ReOs₆ (#176) by DFT-r2SCAN -> net magnetization 0.00 μB per atom
vacancy-ordered double perovskite rubidium hexabromotellurate (#225) by HSEsol -> calculated band gap 2.47 eV [experiment: band gap = 2.19 eV (experimental optical value tabulated in a review)]
CsInF₃ (#225) by r2SCAN, on the structure from r2SCAN+rVV10 -> ion-clamped dielectric constant from the r2SCAN meta-GGA 2.83
K₂NiMnCl₆ (#123) by r2SCAN+U+rVV10 -> formation energy from the elements -1.69 eV atom⁻¹
antimony(III) oxide (#45) by r2SCAN+D4 -> calculated band gap 2.46 eV [experiment: Sb2O3 (Fd-3m): optical gap = 4.0 eV (roughly, for indirect transitions, at an unstated temperature, by optical measurements)]
K₂Ra₂V₃F₁₂ (#164) by r2SCAN+rVV10 (remark: the magnetic order is undecided) -> maximum local moment m_max 2.09 μ_B, saturation magnetization 0.00 T, FM stabilisation energy against the most favourable competing order -266 meV per magnetic atom
LuAgF₄ (#11) by DFT-HSE06 -> V/N 13.1 A^3/atom
Mn4Te3S (R3m) by DFT-PBE -> formation energy from the elements -0.28 eV atom⁻¹
Cs₂PbCdF₆ (#225) by r2SCAN+rVV10 -> formation energy from the elements -2.76 eV atom⁻¹
Ti₄Fe₃Co₅ (#187) by DFT-r2SCAN -> calculated band gap 0.00 eV
Si₃B₃O₉(BO₃) (#1) by DFT-PBE -> V/N 27.5 A^3/atom
SrCa₃Sn₂ (#122) by DFT-HSE06 -> calculated band gap 1.04 eV
AgVF7 (Cccm) by r2SCAN+U -> ρ 3.47 g/cm3, E_compound − E_competing phases 49 meV per atom
antimony(III) oxyfluoride (#11) by diffusion Monte Carlo on cohesion (with LDA's fixed nodes, against r2SCAN+rVV10) -> change in cohesive energy on going from DFT to diffusion QMC -0.16 eV atom⁻¹
FeAu(CN)₃ (#11) by DFT-r2SCAN -> calculated band gap 0.43 eV
YRh₂Sn (#225) by DFT-PBE -> V/N 18.4 A^3/atom
magnesium selenate (#63) by DFT-r2SCAN -> net magnetization 0.00 μB per atom
NbVO₄ (#19) by DFT-r2SCAN -> calculated band gap 0.24 eV
lithium zinc silicate (#121), spin-restricted by r2SCAN+U -> formation energy from the elements -2.55 eV atom⁻¹
VMoCl4F2 (C2/m) by r2SCAN+U -> ρ 3.14 g/cm3
SnTaOF₅ (#2) by r2SCAN+rVV10 -> formation energy from the elements -3.05 eV atom⁻¹
Nb₆RhAu (#200) by DFT-r2SCAN -> V/N 17.4 A^3/atom
BaCa₂FeTe₄I (#140) by DFT-PBE -> V/N 32.5 A^3/atom
thallium hexafluoroaluminate (#225) by DFT-r2SCAN -> ρ 7.21 g/cm3, E_compound − E_competing phases 17 meV per atom, cohesive energy per atom 4.22 eV atom⁻¹